Simulation summary

compound & symmetry & system & functional & result & expt. \\
\hline
rubidium samarium oxide RbSmO$_2$ & R-3m, #166 & - & DFT-PBEsol & cell parameter a 3.557 Å; c lattice constant 19.28 Å; density 6.317 g/cc; mean nearest-neighbour (NN) spacing 2.492 Å; d$_{min}$(Sm–first shell) 2.351 Å; maximum first-shell bond length around samarium 2.351 Å & a = 3.595, c = 19.55 Å (diffraction) \\
Ta-Ni-Ga compound TaNiGa & Cmcm, #63 & -2% equibiaxial strain in (010) & DFT (r2SCAN) & cell parameter a 3.888 Å; lattice parameter b 11.22 Å; c lattice constant 3.841 Å; density 12.26 g/cc; mean nearest-neighbour (NN) spacing 2.510 Å; d$_{min}$(Ta–first shell) 2.575 Å & - \\
barium strontium gold oxide Ba$_3$SrAu$_2$O & C2/m, #12 & [010] axis strained uniaxially by -0.5% & DFT (r2SCAN) & cell parameter a 7.307 Å; lattice parameter b 16.82 Å; c lattice constant 4.990 Å; density 6.740 g/cc; mean nearest-neighbour (NN) spacing 2.872 Å; d$_{min}$(Sr–first shell) 2.495 Å & - \\
ordered Ga$_{0.875}$Al$_{0.125}$P$_{0.5}$As$_{0.5}$ & R3m, #160 & - & DFT (r2SCAN) & cell parameter a 3.931 Å; c lattice constant 77.05 Å; density 4.535 g/cc; mean nearest-neighbour (NN) spacing 2.387 Å & - \\
Hf-Al-Rh compound Hf$_5$AlRh$_4$ & P4/mmm, #123 & at p = 4.5 GPa & DFT (r2SCAN) & cell parameter a 3.322 Å; c lattice constant 15.35 Å; density 13.04 g/cc; mean nearest-neighbour (NN) spacing 2.792 Å; d$_{min}$(Al–first shell) 2.848 Å; maximum first-shell bond length around aluminum 3.322 Å & - \\
NiTa$_8$C$_4$S$_8$ & R-3m, #166 & +0.5% equibiaxial strain in (0001) & DFT-PBEsol & cell parameter a 6.557 Å; c lattice constant 24.98 Å; density 9.700 g/cc; mean nearest-neighbour (NN) spacing 2.286 Å; d$_{min}$(S–first shell) 2.353 Å; maximum first-shell bond length around sulfur 2.517 Å & - \\
In$_5$SbTe$_9$ & P31m, #157 & - & r²SCAN+D3(BJ) & cell parameter a 7.353 Å; c lattice constant 10.29 Å; density 6.356 g/cc; mean nearest-neighbour (NN) spacing 2.903 Å & - \\
CdLi$_2$STe & P3m1, #156 & +4.5% equibiaxial strain in (0001) & hybrid DFT (HSE06) & cell parameter a 4.496 Å; c lattice constant 6.753 Å; density 4.017 g/cc; mean nearest-neighbour (NN) spacing 2.666 Å; d$_{min}$(Cd–first shell) 2.519 Å; maximum first-shell bond length around cadmium 2.840 Å & - \\